Simulation summary

With PET-OMat-S (machine-learned potential), we obtain for Zr2Ni [I4/mcm, tetragonal] (biaxially strained by +2.4% in the (001) plane) an average volume per atom of 18.9 Å³/atom. Measurements on unstrained Zr2Ni (I4/mcm) find a volume of 18.32 Å³/atom (diffraction).
Calculations on Ba3HfTi2O9 [Amm2] (-2.4% uniaxial strain along [001]) with SevenNet-l3i5+D3(BJ) (machine-learned potential) yield an average volume per atom of 13.5 Å³/atom.